DFT results

1. (11-20) VBGe2 surface (P3m1), 7.2 Å thick layer: r²SCAN γ_surf 0.4 J/m^2
2. InGaN2 (P3m1), C substituting for N (site 3 of 6), 1 in 18: PBEsol unit-cell edge length a 3.354 Å, unit cell dimension c 16.52 Å, avg. dopant–NN distance (4 neighbors) 1.999 Å, atomic volume change ΔΩ/Ω_0 0.451 %
3. MnFeNi2 (P4/mmm), Cu substituting for Ni, 6.25% Cu: LDA DOS within ~0.4 eV of E_F 1.090 states/eV per atom, spin polarization near the Fermi level -22.44 %, total magnetization of the cell 57.34 μB, max. atomic spin moment m_s 3.133 μB
4. Ge3Si3N8 (R-3m), neutral Ge vacancy (4-fold site), cell size N_atoms = 28: PBEsol total magnetization of the cell 0.001 μB, max. atomic spin moment m_s 0.204 μB
5. W2S3Se (P3m1): PBE+D3(BJ) unit-cell edge length a 3.183 Å, unit cell dimension c 12.28 Å
6. Ti4CN3 (C2/m): LDA DOS within ~0.2 eV of E_F 0.347 states/eV per atom
7. orthorhombic CaCl2 (Pnnm): PBEsol direction-averaged n(0) 1.690 [experiment: refractive index 1.52 (at 589 nm, 298 K)]
8. NbN, film, in (10-10) orientation,, roughly 10 Å in thickness, outermost Nb sites occupied by Hf: HSE06 computed electronic band gap 0.0 eV
9. (11-20) AgAl surface (R-3m), 5.8 Å thick layer: WC DOS within ~0.2 eV of E_F 0.308 states/eV per atom
10. NaCuSe (P4/nmm), Co-for-Cu substitution, 1 of 8 replaced: PBEsol unit-cell edge length a 4.011 Å, unit cell dimension c 6.848 Å, avg. dopant–NN distance (4 neighbors) 2.471 Å, atomic volume change ΔΩ/Ω_0 -0.185 %
11. HfO2, film, in (100) orientation,, ≈7-Å-thick layer: PBE EA 2.0 eV
12. K2PdBr4 (P4/mmm): LDA (remark: doubtful: it includes the strain energy of another functional's geometry) E_form -1.4 eV per atom [experiment: formation enthalpy -938.1 kJ/mol (298.15 K, National Bureau of Standards selected thermochemical value)]
13. Hf2SSeTe2 (Cm), 2D sheet, 2-layer slab: r²SCAN+rVV10 (remark: doubtful) vacuum work function 4.9 eV
14. Sc2TiSiO7 (Cm), (010) surface, 4.3 Å film: PBEsol ionization energy 5.3 eV
15. Pt2STe (R3m), 2D sheet, 2-layer slab: PBE+D3(BJ) (remark: doubtful) vacuum work function 4.6 eV
16. orthorhombic PtSi (Pnma): PBE unit-cell edge length a 5.661 Å, b 3.625 Å, unit cell dimension c 5.998 Å, density 12.04 g/cm3, average nearest-neighbor distance 2.438 Å, minimum distance between any two atoms 2.438 Å [experiment: a = 5.93 Å (oP8, on the paper's own axes), density 12.4 g/cm³ (MnP type)]
17. (010) W3Mo2 surface (Fmmm), 4.4 Å thick layer: RPBE vacuum work function 4.1 eV
18. BaSrZrTiO6 (F-43m): MACE-MPA-0 (machine-learned potential) average volume per atom 14 Å^3/atom
19. CrAl5 (P6_322): TPSS DOS within ~0.4 eV of E_F 0.317 states/eV per atom
20. LaYO3 (C2/m): PBEsol average distance d_avg from La to the 7 nearest atoms 2.466 Å
21. goethite (HFeO2) (Pnma), neutral H interstitial, 32-atom cell: PBEsol (remark: doubtful: the moment doesn't fit the electron count, so bands are partly filled on this k-mesh) computed max. energy gap near E_F 0.270 eV, computed gap between the highest occupied and lowest unoccupied levels 0.000 eV
22. CsKPbO3 (P21/m): PBE+D3 computed electronic band gap 1.5 eV
23. (11-20) HfTaSi2 surface (R-3m), 5.5 Å thick layer: PBE DOS within ~0.2 eV of E_F 0.662 states/eV per atom
24. Mg3HgZn4S8 (R3m): r²SCAN average volume per atom 21 Å^3/atom